DFT results

When La3NTe (space group Cmcm) is calculated with r²SCAN+rVV10, the formation enthalpy is -1.37 eV per atom. When Bi1 Cs5 O3 Ta1 (space group No. 36) is calculated with r²SCAN+rVV10, the formation enthalpy is -1.55 eV per atom. We ran DFT-r2SCAN on Ir2Ga (space group P2/m) and found that its formation enthalpy is -0.24 eV per atom. When scheelite-type PbWO4 (space group I41/a) is calculated with DFT-r2SCAN, the formation enthalpy is -2.08 eV per atom. Experimentally, PbWO4 (I41/a) has a formation enthalpy of -1122 kJ/mol, or -1.938 eV/atom (298 K). When Ge1 N1 Nb2 (space group No. 63) is calculated with DFT-r2SCAN, the formation enthalpy is -0.69 eV per atom. We ran DFT-r2SCAN on PdPt3Sc4O14 (space group Pmna) and found that its formation enthalpy is -2.13 eV per atom. When Mo4 Ta1 Ti1 (space group No. 123) is calculated with DFT-r2SCAN, the formation enthalpy is -0.16 eV per atom. When Gd6 O12 W1 (space group No. 148) is calculated with DFT-r2SCAN, the formation enthalpy is -3.53 eV per atom. In the lab, Gd6 O12 W1 (phase not stated) shows a formation enthalpy of -6410.3 kJ/mol (298 K). We ran DFT-r2SCAN on CdSc22TcSe24S24 (space group P1) and found that its formation enthalpy is -1.58 eV per atom. We ran DFT-HSE06 on Mg23 Mo8 O48 Os1 (space group No. 146) and found that its formation enthalpy is -2.37 eV per atom. When Ni2MnRe2TeO14 (space group P-31c) is calculated with r²SCAN+U+rVV10, the formation enthalpy is -1.57 eV per atom. When CuS (space group R-3m) is calculated with DFT-r2SCAN, the formation enthalpy is -0.18 eV per atom. When CuS (hexagonal, P63/mmc) is measured, the formation enthalpy is -53 kJ/mol. We ran DFT-HSE06 on Cu1 Li5 S3 (space group No. 44) and found that its formation enthalpy is -1.27 eV per atom. When Ba1 La4 Si3 (space group No. 140) is calculated with DFT-r2SCAN, the formation enthalpy is -0.59 eV per atom. When Pd3 Se4 (space group No. 227) is calculated with DFT-r2SCAN, the formation enthalpy is -0.33 eV per atom. When As4 Li3 O12 (space group No. 2) is calculated with r²SCAN+rVV10, the formation enthalpy is -1.56 eV per atom. When Ni1 Rh1 Ta1 (space group No. 40) is calculated with DFT-r2SCAN, the formation enthalpy is -0.43 eV per atom. We ran r²SCAN+rVV10 on Ge2 Sb1 Te4 (space group No. 166) and found that its formation enthalpy is -0.06 eV per atom. We ran HSE06+D3 on 3R-GaSe and found that its formation enthalpy is -0.67 eV per atom. As measured, GaSe (P-6m2) has a formation enthalpy of -159 kJ/mol, or -0.824 eV/atom (298 K). When Cd1 F3 K1 (space group No. 62) is calculated with r²SCAN+rVV10, the formation enthalpy is -2.72 eV per atom. We ran DFT-r2SCAN on Al1 Mg4 Nb1 Rh4 (space group No. 65) and found that its formation enthalpy is -0.63 eV per atom. When As1 Ge1 In1 Si1 (space group No. 9) is calculated with DFT-r2SCAN, the formation enthalpy is -0.04 eV per atom. When Ba1 Co2 Ni3 O10 (space group No. 12) is calculated with r²SCAN+U+rVV10, the formation enthalpy is -1.23 eV per atom. We ran DFT-r2SCAN on Ta19Nb4Pb2 (space group P4/mmm) and found that its formation enthalpy is 0.03 eV per atom.